Simulation summary

[AM05] orthorhombic AuBrRb2 in Cmcm, with the lattice vectors of Rb2AuCl: calculated Eg (direct) = 0.579 eV
[SevenNet-l3i5 (machine-learned potential)] monoclinic Ag2Cs2KP2Rb in Pm: E_form = -0.33 eV atom⁻¹
[evGW0@PBEsol] orthorhombic AlB2N3 in Cmc21: calculated Eg (direct) = 6.479 eV
[r²SCAN] hexagonal vanadium monoselenide (VSe) in P63/mmc, +2% [0001] uniaxial strain (remark: not the ground state): volume = 19.4 Å^3/atom [expt.: unstrained VSe (P63/mmc): volume = 16.59 Å³/atom (diffraction)]
[r²SCAN] CrB-type niobium monoboride, +1.5% isotropic strain within the (010) plane: lowest Γ-point phonon frequency excluding acoustic modes (imaginary reported as negative) = 209.5 cm^-1
[r²SCAN] trigonal AsLaO6Pt in P312 (remark: without LO-TO splitting): ω_max(Γ) = 717 cm^-1
[PET-MAD-S 1.6 (machine-learned potential)] Zr2N2O in I4/mmm: GH = 38.74 GPa, Young's modulus E in the Hill approximation = 106.5 GPa, C11 = 171.1 GPa, C12 = 122.0 GPa, C13 = 111.6 GPa, C33 = 264.4 GPa
[HSE] cubic Cu2MgSc in Fm-3m, -2% isotropic strain within the (111) plane: DOS near EF (about ±0.2 eV) = 0.558 states/eV per atom, mean Fermi velocity ⟨vF⟩ = 5.912 10⁵ m/s, energy relative to the unstrained structure = 7.286 meV atom⁻¹, ⟨σ∥⟩ (tension positive) = -3.502 GPa